Simulation summary

Within SevenNet-0 (machine-learned potential), Ag₂SiO₃ in Pmmn, no. 59 is found to have a cell volume per atom of 13.3 Å³/atom. Measurements on Ag2SiO3 (P212121) find a volume of 13.35 Å³/atom (diffraction). Within HSE06, Ag₂CdSiS₃Se in Cm, no. 8 is found to have a cell volume per atom of 23.3 Å³/atom. AuCu₅ in Cmmm, no. 65 was studied in PET-MAD-S 1.6 (machine-learned potential), where its cell volume per atom equals 12.6 Å³/atom. AuCu₃In in Imma, no. 74 was studied in PET-MAD-S 1.6 (machine-learned potential), where its cell volume per atom equals 14.7 Å³/atom. ordered ScAl₀.₅In₀.₅Se₃ in Cm, no. 8 was studied in r2SCAN+D3(BJ), where its cell volume per atom equals 24.5 Å³/atom. Within r2SCAN, rhombohedral SrUO₄ is found to have a cell volume per atom of 13.7 Å³/atom. La₈AgSn₂ in C2/m, no. 12 was studied in r2SCAN+rVV10, where its cell volume per atom equals 32.5 Å³/atom. InBiO2 in R-3m was studied in r2SCAN, where its cell volume per atom equals 16.8 Å³/atom.